TiPSe$_3$, nanosheet by GGA-PBEsol => E$_{vac}$ − E$_F$ 4.1 eV
Au$_3$In$_2$ in P$\bar{3}$m1, no. 164 by vdW-DF-cx => ΔE$_f$ -0.1 eV atom⁻¹
Li$_4$TeO$_5$ in P$\bar{1}$, no. 2 by MACE-MPA-0 (machine-learned potential) => mean atomic volume 10 Å³ per atom; vs measured: volume = 9.12 Å³/atom (diffraction)
LaAlO$_3$ in Imma, no. 74, P = 9 GPa by DFT-LDA => calculated min. direct gap 3.691 eV; vs measured: LaAlO3 (perovskite, R-3c) at ambient pressure: band gap = 5.6 eV